AlB3As4 (space group Imm2) by PBE+D3(BJ) -> volume 19.0 Å³ per atom
Sc4C2Ge (space group R3m) by rev-vdW-DF2 -> density of states within about 0.2 eV of the Fermi level 0.497 states/eV per atom
TlBr, sheet by PET-OMAD-S (machine-learned potential) -> lowest optical phonon at the zone centre (negative if imaginary) 21.08 cm⁻¹
Ti3WCo8 (space group R3m) by SevenNet-l3i5 (machine-learned potential) (remark: without LO-TO splitting) -> highest zone-center phonon frequency 369 cm⁻¹
CaHoPd2 (space group Fm-3m), +3% biaxial strain in (001), no Poisson relaxation by GGA-PBEsol (remark: not the ground state) -> net magnetic moment 0.90 μB per atom
ε-Fe2N-type tungsten hemicarbide by PET-OMAD-S (machine-learned potential) -> shear modulus (Hill average) 134.3 GPa, Young's modulus (Hill average) 354.5 GPa, energy relative to the Pbcn structure -0.860 meV/atom, Poisson's ratio (Hill average) 0.319, longitudinal speed of sound in a polycrystal 5.454 km/s, transverse speed of sound in a polycrystal 2.810 km/s [measured: Young's modulus = 444 GPa (polycrystal, extrapolated to zero porosity from the density dependence), Poisson's ratio = 0.286 (polycrystal)]
Sr3HfTiO7 (space group I4mm), -0.75% uniaxial strain along [001] by GGA-PBEsol -> energy relative to the unstrained cell 0.643 meV/atom, uniaxial stress, positive in tension -1.847 GPa
W3Ni2Al4 (space group C222), P = 7.5 GPa by GGA-PBE -> density of states within about 0.2 eV of the Fermi level 0.710 states/eV per atom
ordered W0.5Mo0.5S2 (space group R3m), +1.5% [1-100] uniaxial strain by PBE+D3(BJ) -> lattice constant a 3.188 Å, lattice constant c 35.96 Å, density 6.483 g/cm³, mean distance to the nearest neighbour 2.403 Å, shortest distance from Mo to its first shell of neighbours 2.399 Å, longest distance from Mo to its first shell of neighbours 2.412 Å
Ge4S3Se, sheet by rev-vdW-DF2 -> calculated band gap 1.17 eV
WReS3Se, sheet by DFT-LDA (remark: doubtful) -> work function 4.68 eV
Be2YN2Cl (space group P-6m2) by GGA-PBE -> mean electron effective mass 1.07 electron masses